Compound  Symmetry  Theory  Remark  Static εr  measured
Y2TaNbO8  C2  DFT (r2SCAN)  -  19.2  -
rock-salt SrSe  Fm-3m  DFT-PBE  -  11.9  static permittivity 8.5
SiGeC4N8  P-43m, #215  DFT-PBE  -  4.9  -
SrBa3F4Cl4  I4mm, #107  DFT-PBE  -  10.9  -
Nb4Li3NaO12  C2, #5  DFT-PBEsol  -  18.7  -
HgCdMgTe3  Imm2, #44  DFT-PBEsol  doubtful  14.5  -
LaBr2Cl  Pm, #6  DFT-PBEsol  -  9.6  -
KI  Fm-3m  DFT-PBEsol  -  5.5  static permittivity 4.94 (at 1 MHz)
Ga3InB2P6  C2, #5  DFT-PBEsol  doubtful  13.3  -
Sr2TeSe  P4/mmm, #123  DFT-PBEsol  -  13.2  -
high-temperature tetragonal NbPO5  -  DFT-PBE  -  11.2  -
zinc-blende AlAs  -  DFT-PBE  -  11.6  static permittivity 10.1 (zincblende, 300 K)
ellisite (Tl3AsS3)  R3m  DFT-PBE  -  21.3  -
Th4O4SeS3  I4mm, #107  DFT-PBEsol  doubtful  25.0  -
B6AsP2Sb3  P31m, #157  DFT-PBE  doubtful  10.9  -
GaBP2  P3m1, #156  DFT-PBEsol  doubtful  11.2  -
alpha-quartz GeO2  -  DFT-PBEsol  -  6.4  GeO2 (P42/mnm): static permittivity 14.5 (single crystal, in the basal plane, infrared reflectance)
CrO3  Ama2, #40  PBE+D3(BJ)  -  6.6  -
SnHfSi2O8  Immm, #71  DFT-PBEsol  -  15.9  -
Cu4OS  P-43m, #215  DFT-PBEsol  doubtful  10.0  -
AlScInYN4  P2/m, #10  DFT-PBE  -  44.0  -
zircon-type ScAsO4  I41/amd  DFT-PBEsol  -  13.2  -
BiNbLi2O6  R-3, #148  DFT-PBE  -  45.2  -
Zn3CdSe4  P-43m, #215  DFT-PBE  doubtful  11.6  -